Mn15O16 [Immm]
functional: r2SCAN+U
bulk modulus: 148 GPa

monoclinic ordered In₀.₈Ga₀.₂Te [Cm]
functional: r2SCAN+rVV10
bulk modulus: 23 GPa

GaF3 [Cmcm]
functional: r2SCAN meta-GGA
bulk modulus: 48 GPa
observed: GaF3 (R-3c): bulk modulus 28 GPa (powder, angle-dispersive X-ray diffraction up to 10 GPa)

monoclinic TlZnB₅O₁₀ [P2₁/c]
functional: r2SCAN meta-GGA
bulk modulus: 118 GPa

tetragonal Sm₂YAu₃Sb₄ [I4̄2d]
functional: r2SCAN meta-GGA
bulk modulus: 85 GPa

hexagonal RuPt₂ [P6₃/mmc]
functional: r2SCAN+rVV10
bulk modulus: 301 GPa

rhombohedral Y₆RuO₁₂ [R3̄]
functional: r2SCAN meta-GGA
bulk modulus: 153 GPa

CaIn2O4 [Fd-3m]
functional: GGA-PBEsol
bulk modulus: 131 GPa

RhIrPt [P4/nmm]
functional: r2SCAN meta-GGA
bulk modulus: 308 GPa

orthorhombic Ca₂RuO₄ (dicalcium ruthenate) [Pbca]
functional: r2SCAN meta-GGA
bulk modulus: 138 GPa

hexagonal KTaW₆S₁₄ [P6̄]
functional: r2SCAN+rVV10
bulk modulus: 37 GPa

monoclinic In₂AlAs₃ [Cc]
functional: r2SCAN+rVV10
bulk modulus: 66 GPa